Computed values

Crystal	Space group	System	Functional	Remark	Maximum zone-center phonon frequency (no LO-TO splitting) [cm⁻¹]	experiment
hexagonal TiS2	P63mc	-	rVV10	without LO-TO splitting	370	-
cubic IrPSe	P213	-	r2SCAN meta-GGA	without LO-TO splitting	421	-
hexagonal GaW2C	P63/mmc	-	r2SCAN meta-GGA	without LO-TO splitting	620	-
tetragonal PtCoY2B	P4/mmm	+1.5% biaxial strain parallel to (110)	HSE06 hybrid DFT	without LO-TO splitting	647	-
trigonal PtLaI	P-3m1	+2.25% biaxial strain parallel to (0001)	rVV10	without LO-TO splitting	156	-
cubic SnNiNb	F-43m	external pressure of 1.5 GPa	MACE-MPA-0 (machine-learned potential)	without LO-TO splitting	234	-
rhombohedral CoNi3Nb2	R-3m	-	HSE06 hybrid DFT	without LO-TO splitting	398	-
trigonal ordered Cd0.75Mg0.25Se0.75Te0.25	P3m1	-	GGA-PBEsol	without LO-TO splitting	302	-
tetragonal IrRu2W	P4/mmm	-	BEEF-vdW	without LO-TO splitting	185	-
wolframite-type NiMoO4	P2/c	-2% biaxial strain in the (001) plane	GGA-PBEsol	not the ground state; without LO-TO splitting	788	unstrained NiMoO4 (P2/c): highest zone-centre phonon = 852 cm⁻¹ (polycrystal, 295 K, Raman spectroscopy)
tetragonal Al3PtSr	I4mm	-	PET-OMAD-S (machine-learned potential)	without LO-TO splitting	315	-
tetragonal ordered Cd0.6Zn0.4Te	I-4m2	-	PET-OMat-S (machine-learned potential)	without LO-TO splitting	176	-
AgAlO2	P63/mmc	+3% uniaxial strain along [0001], other dimensions held	PBEsol+D3(BJ)	without LO-TO splitting	769	unstrained AgAlO2 (3-layer polytype, R-3m): highest zone-centre phonon = 711 cm⁻¹ (powder, Raman)
monoclinic Mg3CaH4N4	P2	-	r2SCAN meta-GGA	without LO-TO splitting	3266	-
orthorhombic Rh2Nb	Cmmm	-	HSE06 hybrid DFT	without LO-TO splitting	248	-
α-Bi2Te3	-	uniaxially strained by -1.5% along [11-20]	r2SCAN+D3(BJ)	without LO-TO splitting	148	unstrained Bi2Te3 (R-3m): highest zone-centre phonon = 134 cm⁻¹ (single crystal, 298 K, A1g Raman mode, bulk, Raman spectroscopy)